DFT results

Zr3Si5C8 (space group P3m1), As atom occupying a C lattice site (site 5 of 8), on 1 of 24 sublattice sites / DFT (PBEsol) / net spin moment of the cell: 0.948 μB / largest spin moment on one atom: 0.108 μB
PtCo2Rh(100) surface (space group I-4m2), 3.7 Å thick / optB88-vdW / work function: 4.9 eV
ordered W0.375Mo0.625 (space group P4mm), Fe atom occupying a Mo lattice site (site 2 of 4), on 1 of 20 sublattice sites / r2SCAN meta-GGA / density of states within about 0.4 eV of the Fermi level: 0.525 states/eV per atom / spin polarisation near the Fermi level: 2.05 % / net spin moment of the cell: 3.131 μB / largest spin moment on one atom: 2.912 μB
Ag3Mg(0001) surface (space group P63/mmc), 7.1 Å thick / r2SCAN meta-GGA / surface energy: 0.9 J/m²
La8SbPTe6 (space group C2/m) / PET-MAD-S 1.6 (machine-learned potential) / shear modulus (Hill average): 26.97 GPa / Young's modulus (Hill average): 69.72 GPa / highest zone-centre vibration of the computed cell: 217.1 cm⁻¹ / energy of mixing from La4PTe3 and La4SbTe3 in the R-3m structure: 2.455 meV/atom / Poisson's ratio (Hill average): 0.293 / longitudinal speed of sound in a polycrystal: 3.810 km/s
Cr6ZrP4 (space group P-6m2), neutral Zr on the Cr site (11-fold site), 33-atom host supercell / PBEsol+DMFT / largest lasting moment of a d shell in the paramagnet: 0.994 μB / largest instantaneous moment of a d shell: 2.175 μB
ordered Hf0.6Zr0.4S0.4Se1.6 (space group Cm), isolated sheet, N = 2 layers / HSEsol+SOC / calculated smallest direct gap: 1.120 eV
ZrPbO3 (space group Imma), neutral O self-interstitial, relative to the pure elements, supercell of 30 atoms / SOGGA (remark: doubtful: it includes the strain energy of another functional's geometry) / formation energy: 2.6 eV
ordered Mg0.5Cd0.5S, (010) surface slab, roughly 13 Å in thickness, outermost Mg sites occupied by Zn / HISS / calculated band gap: 1.6 eV
BaSr (space group Fd-3m), (311) surface, 11.5 Å film / DFT (PBEsol) / surface energy: 0.4 J/m²
Cu2CoVZr2 (space group C2/m) / DFT (PBEsol) / density of states within about 0.4 eV of the Fermi level: 1.081 states/eV per atom / shear modulus (Hill average): 64.35 GPa / Young's modulus (Hill average): 170.4 GPa / highest zone-centre vibration of the computed cell: 304.6 cm⁻¹ / energy of mixing from Zr2VCo3 and Zr2VCu3 in the R-3m structure: 17.55 meV/atom / Poisson's ratio (Hill average): 0.324
UAu2 (space group P6/mmm), (10-10) surface, 8.3 Å film / PET-OMat-S (machine-learned potential) (remark: not the ground state) / surface energy: 1.3 J/m²
NaBaAgSnS4 (space group I-4) / HSE06 hybrid DFT / calculated widest gap near the Fermi level: 2.288 eV / calculated gap between filled and empty levels: 2.288 eV
Nb3Al2C (space group P4132), O substituting for C, 1 in 4 / HSE06 hybrid DFT / calculated gap between filled and empty levels: 0.000 eV
Mo3VSe3Te5 (space group P3m1), neutral V-on-Mo antisite (site 2 of 3), 36-atom cell / r2SCAN+rVV10 / density of states within about 0.4 eV of the Fermi level: 0.311 states/eV per atom / spin polarisation near the Fermi level: 2.97 % / net spin moment of the cell: 3.306 μB / largest spin moment on one atom: 1.229 μB
MoTe2 (space group P-6m2) / HISS+SOC / calculated smallest direct gap: 1.123 eV / hole mass (harmonic mean over directions): 0.618 m_e; vs experiment: MoTe2 (P63/mmc): smallest direct gap = 1.06 eV (roughly, as the A exciton's energy, at an unstated temperature, by spectroscopic ellipsometry, on exfoliated multilayer flakes)